[r2SCAN] TiSe in Pnma, -2.4% biaxial strain in the (001) plane: cell parameter a = 6.310 angstrom, lattice constant b = 3.397 angstrom, c-axis length = 6.371 angstrom, crystal density = 6.169 g/cm³, average nearest-neighbor distance = 2.518 angstrom, distance from titanium to the closest atom in its first coordination shell = 2.518 angstrom [experimental value: TiSe (Pnma): a = 6.462, b = 3.494, c = 6.222 Å (diffraction, on the paper's own axes)]
[PBEsol] Pd3Co in P63/mmc: cell parameter a = 5.383 angstrom, c-axis length = 4.381 angstrom, crystal density = 11.43 g/cm³, average nearest-neighbor distance = 2.650 angstrom, distance from palladium to the closest atom in its first coordination shell = 2.644 angstrom, first-shell Pd bond distance (max.) = 2.739 angstrom
[PBEsol] cubic RhFe4Nb in #216, magnetic configuration: parallel: cell parameter a = 6.618 angstrom, crystal density = 9.607 g/cm³, average nearest-neighbor distance = 2.470 angstrom
[r2SCAN] CuMnO2 in P-1, -2% biaxial strain in the (001) plane: cell parameter a = 2.821 angstrom, lattice constant b = 3.067 angstrom, c-axis length = 5.940 angstrom, crystal density = 5.612 g/cm³, average nearest-neighbor distance = 1.855 angstrom, distance from manganese to the closest atom in its first coordination shell = 1.912 angstrom [experimental value: CuMnO2 (P-1): a = 2.88 Å (2 K, neutron powder diffraction, on the paper's own axes); unstrained CuMnO2 (crednerite, C2/m): density 5.3 g/cm³]
[r2SCAN] tetragonal IrLaSiP in #129: cell parameter a = 4.149 angstrom, c-axis length = 9.307 angstrom, crystal density = 8.089 g/cm³, average nearest-neighbor distance = 2.463 angstrom
[PBEsol] triclinic Pt2S3Te in #2, at 1 gigapascals: cell parameter a = 6.074 angstrom, lattice constant b = 6.235 angstrom, c-axis length = 7.350 angstrom, crystal density = 8.832 g/cm³, average nearest-neighbor distance = 2.424 angstrom, distance from platinum to the closest atom in its first coordination shell = 2.376 angstrom
[HSE06] trigonal Ge6SSe3Te2 in #156, biaxially strained by +1% in the (0001) plane: cell parameter a = 4.028 angstrom, c-axis length = 20.75 angstrom, crystal density = 5.468 g/cm³, average nearest-neighbor distance = 2.693 angstrom, distance from germanium to the closest atom in its first coordination shell = 2.593 angstrom, strain perpendicular to the (0001) plane = -1.281 %
[r2SCAN] CoNi3Si4 in R3: cell parameter a = 6.288 angstrom, c-axis length = 7.638 angstrom, crystal density = 6.615 g/cm³, average nearest-neighbor distance = 2.324 angstrom, distance from cobalt to the closest atom in its first coordination shell = 2.294 angstrom, first-shell Co bond distance (max.) = 2.390 angstrom